Ba2 Cl1 P1 [R$\bar{3}$m, #166] | GGA-PBEsol | lattice parameter a 4.588 angstrom | c-axis lattice parameter 22.33 angstrom | crystal density 4.174 g/cm3 | mean nearest-neighbour (NN) spacing 3.189 angstrom; vs expt.: a = 4.63, c = 22.71 Å (anti-α-NaFeO2 type), density 4.01 g/cm³ (anti-α-NaFeO2 type)
Be1 Li1 Sb1 [P6$_3$mc, #186] | r2SCAN meta-GGA | lattice parameter a 4.167 angstrom | c-axis lattice parameter 6.771 angstrom | crystal density 4.491 g/cm3 | mean nearest-neighbour (NN) spacing 2.555 angstrom; vs expt.: a = 4.15, c = 6.74 Å (experimental value quoted from the ICSD)
tetragonal WO$_3$ [P4/ncc, #130], +3% uniaxial strain along [110] | r2SCAN meta-GGA | lattice parameter a 5.342 angstrom | c-axis lattice parameter 7.884 angstrom | crystal density 6.845 g/cm3 | mean nearest-neighbour (NN) spacing 1.825 angstrom | first-shell O bond distance (max.) 1.918 angstrom | mean lateral strain ε$_{lat}$ 0.431 %; vs expt.: unstrained WO3 (P4/ncc): a = 5.288, c = 7.863 Å (diffraction); unstrained WO3 (monoclinic, P21/c): density 7.2 g/cm³
ordered Cs$_{1.5}$Rb$_{0.5}$N$_3$I [P4, #75] | r2SCAN meta-GGA | lattice parameter a 6.496 angstrom | c-axis lattice parameter 8.427 angstrom | crystal density 3.838 g/cm3 | mean nearest-neighbour (NN) spacing 2.319 angstrom
Ag2 Cu1 In1 [I4/mmm, #139] | r2SCAN meta-GGA | lattice parameter a 4.033 angstrom | c-axis lattice parameter 8.300 angstrom | crystal density 9.693 g/cm3 | mean nearest-neighbour (NN) spacing 2.852 angstrom
Ga1 Rh1 Sr1 [P4/nmm, #129], -1.5% biaxial strain in the (001) plane | r2SCAN meta-GGA | lattice parameter a 4.332 angstrom | c-axis lattice parameter 7.562 angstrom | crystal density 6.090 g/cm3 | mean nearest-neighbour (NN) spacing 2.718 angstrom | shortest center-to-vertex distance in the Ga coordination polyhedron 2.492 angstrom | first-shell Ga bond distance (max.) 2.492 angstrom
In1 Sc2 Zr1 [Pmmm, #47] | GGA-PBEsol | lattice parameter a 3.191 angstrom | lattice parameter b 4.342 angstrom | c-axis lattice parameter 6.389 angstrom | crystal density 5.551 g/cm3 | mean nearest-neighbour (NN) spacing 3.126 angstrom
Cr1 Nb1 Ru1 Ta1 [P4mm, #99] | r2SCAN meta-GGA | lattice parameter a 3.112 angstrom | c-axis lattice parameter 6.263 angstrom | crystal density 11.69 g/cm3 | mean nearest-neighbour (NN) spacing 2.681 angstrom
O6 Pt3 Zn1 [Cmmm, #65] | r2SCAN meta-GGA | lattice parameter a 7.112 angstrom | lattice parameter b 9.937 angstrom | c-axis lattice parameter 3.173 angstrom | crystal density 11.06 g/cm3 | mean nearest-neighbour (NN) spacing 2.012 angstrom
ordered Mg$_{0.5}$Zn$_{0.5}$O [Cmmm, #65], at 1.5 GPa | r2SCAN meta-GGA | lattice parameter a 7.727 angstrom | lattice parameter b 7.737 angstrom | c-axis lattice parameter 3.266 angstrom | crystal density 4.140 g/cm3 | mean nearest-neighbour (NN) spacing 1.939 angstrom | shortest center-to-vertex distance in the Zn coordination polyhedron 1.949 angstrom
half-Heusler HfPtGe [F-43m], +0.8% biaxial strain in the (111) plane | r2SCAN meta-GGA | lattice parameter a 6.148 angstrom | crystal density 12.76 g/cm3 | mean nearest-neighbour (NN) spacing 2.645 angstrom | shortest center-to-vertex distance in the Ge coordination polyhedron 2.642 angstrom | first-shell Ge bond distance (max.) 2.669 angstrom | lattice strain Δd/d$_0$ of the (111) planes -0.601 %
NaLiRaSnSe4 [I-4], +2.4% uniaxial strain along [001] | r2SCAN meta-GGA | lattice parameter a 7.350 angstrom | c-axis lattice parameter 8.849 angstrom | crystal density 4.797 g/cm3 | mean nearest-neighbour (NN) spacing 2.707 angstrom | shortest center-to-vertex distance in the Sn coordination polyhedron 2.537 angstrom | first-shell Sn bond distance (max.) 2.537 angstrom
ordered Mg$_{0.5}$Cd$_{0.5}$S$_{0.25}$Te$_{0.75}$ [Pmm2, #25] | HSE06 hybrid DFT | lattice parameter a 4.487 angstrom | lattice parameter b 9.001 angstrom | c-axis lattice parameter 6.256 angstrom | crystal density 4.524 g/cm3 | mean nearest-neighbour (NN) spacing 2.654 angstrom
ordered FeAl$_{1.5}$Ga$_{0.5}$ [C2, #5], -0.5% biaxial strain in the (001) plane | r2SCAN meta-GGA | lattice parameter a 4.561 angstrom | lattice parameter b 7.696 angstrom | c-axis lattice parameter 4.822 angstrom | crystal density 5.828 g/cm3 | mean nearest-neighbour (NN) spacing 2.485 angstrom | shortest center-to-vertex distance in the Ga coordination polyhedron 2.496 angstrom
Co1 Pd3 [Pm$\bar{3}$m, #221] | r2SCAN meta-GGA | lattice parameter a 3.848 angstrom | crystal density 11.03 g/cm3 | mean nearest-neighbour (NN) spacing 2.721 angstrom | mean bond length at the Pd site for 12-fold coordination 2.721 angstrom
Te2Se [R3m] | r²SCAN+D3(BJ) | lattice parameter a 4.063 angstrom | c-axis lattice parameter 19.40 angstrom | crystal density 6.001 g/cm3 | mean nearest-neighbour (NN) spacing 2.895 angstrom | closest interatomic contact involving tellurium 2.841 angstrom
Co3 Ga4 Mn1 [P4/mmm, #123] | r2SCAN meta-GGA (remark: doubtful: the cells may be in different spin or electronic states, so their differences needn't come from the stated change) | lattice parameter a 2.851 angstrom | crystal density 8.680 g/cm3 | mean nearest-neighbour (NN) spacing 2.492 angstrom | shortest center-to-vertex distance in the Ga coordination polyhedron 2.467 angstrom | first-shell Ga bond distance (max.) 2.851 angstrom
ordered LiIn$_{0.5}$Al$_{0.5}$Se$_{0.5}$S$_{1.5}$ [P1, #1] | r2SCAN meta-GGA | lattice parameter a 5.683 angstrom | lattice parameter b 5.741 angstrom | c-axis lattice parameter 6.728 angstrom | crystal density 3.109 g/cm3 | mean nearest-neighbour (NN) spacing 2.349 angstrom
Cu4 Sc1 Ti1 Zr6 [I4mm, #107], -1.2% biaxial strain in the (001) plane | r2SCAN meta-GGA | lattice parameter a 4.429 angstrom | c-axis lattice parameter 22.67 angstrom | crystal density 6.679 g/cm3 | mean nearest-neighbour (NN) spacing 2.806 angstrom | shortest center-to-vertex distance in the Sc coordination polyhedron 2.697 angstrom | first-shell Sc bond distance (max.) 2.697 angstrom
As1 Cl5 Fr2 [I4mm, #107], +0.75% biaxial strain in the (001) plane | r2SCAN meta-GGA | lattice parameter a 7.918 angstrom | c-axis lattice parameter 9.497 angstrom | crystal density 3.895 g/cm3 | mean nearest-neighbour (NN) spacing 2.727 angstrom | shortest center-to-vertex distance in the Cl coordination polyhedron 2.210 angstrom | first-shell Cl bond distance (max.) 2.507 angstrom
Br2 Cl4 Cs2 Se1 [I4/mmm, #139], +3% biaxial strain in the (001) plane | r2SCAN meta-GGA | lattice parameter a 7.797 angstrom | c-axis lattice parameter 9.971 angstrom | crystal density 3.542 g/cm3 | mean nearest-neighbour (NN) spacing 2.755 angstrom | shortest center-to-vertex distance in the Cl coordination polyhedron 2.432 angstrom | first-shell Cl bond distance (max.) 2.432 angstrom
ordered AlAs$_{0.2}$Sb$_{0.8}$ [R3m, #160], -2.4% biaxial strain in the (0001) plane | r2SCAN meta-GGA | lattice parameter a 4.201 angstrom | c-axis lattice parameter 53.37 angstrom | crystal density 4.256 g/cm3 | mean nearest-neighbour (NN) spacing 2.578 angstrom | shortest center-to-vertex distance in the Al coordination polyhedron 2.465 angstrom | first-shell Al bond distance (max.) 2.669 angstrom
ordered AuIn$_{0.5}$Al$_{0.5}$SSe [C2, #5], -3% biaxial strain in the (010) plane | r2SCAN meta-GGA | lattice parameter a 7.917 angstrom | crystal density 6.483 g/cm3 | mean nearest-neighbour (NN) spacing 2.351 angstrom
C1 Cs1 N1 [Pmmn, #59] | HSE06 hybrid DFT | lattice parameter a 4.826 angstrom | lattice parameter b 6.919 angstrom | c-axis lattice parameter 5.737 angstrom | crystal density 2.755 g/cm3 | mean nearest-neighbour (NN) spacing 1.853 angstrom | mean bond length at the Cs site for 8-fold coordination 3.417 angstrom; vs expt.: C1 Cs1 N1 (cubic, Pm-3m): density 3.34 g/cm³ (298 K)
SbTe2 [C2/m] | r²SCAN+D3(BJ) | lattice parameter a 18.01 angstrom | lattice parameter b 4.331 angstrom | c-axis lattice parameter 13.19 angstrom | crystal density 6.128 g/cm3 | mean nearest-neighbour (NN) spacing 2.800 angstrom | ∠(a, c) of the conventional cell 127.4 deg
Mg2GeO4 [Imma], +2% uniaxial strain along [001] | HSE06 hybrid DFT | lattice parameter a 5.790 angstrom | lattice parameter b 11.70 angstrom | c-axis lattice parameter 8.558 angstrom | crystal density 4.245 g/cm3 | mean nearest-neighbour (NN) spacing 1.862 angstrom | shortest center-to-vertex distance in the Mg coordination polyhedron 2.034 angstrom; vs expt.: unstrained Mg2GeO4 (orthorhombic, Pnma): density 4.02 g/cm³
In1 S1 Sc2 [R$\bar{3}$m, #166] | r2SCAN meta-GGA | lattice parameter a 3.573 angstrom | c-axis lattice parameter 22.66 angstrom | crystal density 4.707 g/cm3 | mean nearest-neighbour (NN) spacing 2.679 angstrom
HfTiSe2Te2 [Pm], +0.5% biaxial strain in the (100) plane | r²SCAN+D3(BJ) | lattice parameter a 6.436 angstrom | lattice parameter b 3.776 angstrom | c-axis lattice parameter 6.539 angstrom | crystal density 6.682 g/cm3 | mean nearest-neighbour (NN) spacing 2.657 angstrom | shortest center-to-vertex distance in the Te coordination polyhedron 2.796 angstrom
C1 Mn1 Y2 Zn1 [P4/mmm, #123] | GGA-PBEsol | lattice parameter a 4.899 angstrom | c-axis lattice parameter 3.698 angstrom | crystal density 5.804 g/cm3 | mean nearest-neighbour (NN) spacing 2.333 angstrom | mean bond length at the Mn site for 2-fold coordination 1.849 angstrom
Cd1 I6 Sr2 [P$\bar{3}$1m, #162], at 1.5 GPa | HSE06+D3 | lattice parameter a 7.810 angstrom | c-axis lattice parameter 6.765 angstrom | crystal density 4.875 g/cm3 | mean nearest-neighbour (NN) spacing 3.059 angstrom
Cs1 Ir1 S2 [R3m, #160] | HSE06 hybrid DFT | lattice parameter a 3.734 angstrom | c-axis lattice parameter 22.16 angstrom | crystal density 7.248 g/cm3 | mean nearest-neighbour (NN) spacing 2.643 angstrom | mean bond length at the Cs site for 16-fold coordination 3.693 angstrom
L12 TiRh$_3$, -3% uniaxial strain along [111] | r2SCAN meta-GGA | lattice parameter a 3.801 angstrom | crystal density 10.79 g/cm3 | mean nearest-neighbour (NN) spacing 2.654 angstrom | shortest center-to-vertex distance in the Ti coordination polyhedron 2.654 angstrom | first-shell Ti bond distance (max.) 2.720 angstrom | mean lateral strain ε$_{lat}$ 0.704 %; vs expt.: unstrained TiRh3 (Pm-3m): a = 3.823 Å (73 to 80 at% Rh, annealed 1500 C), density 10.51 g/cm³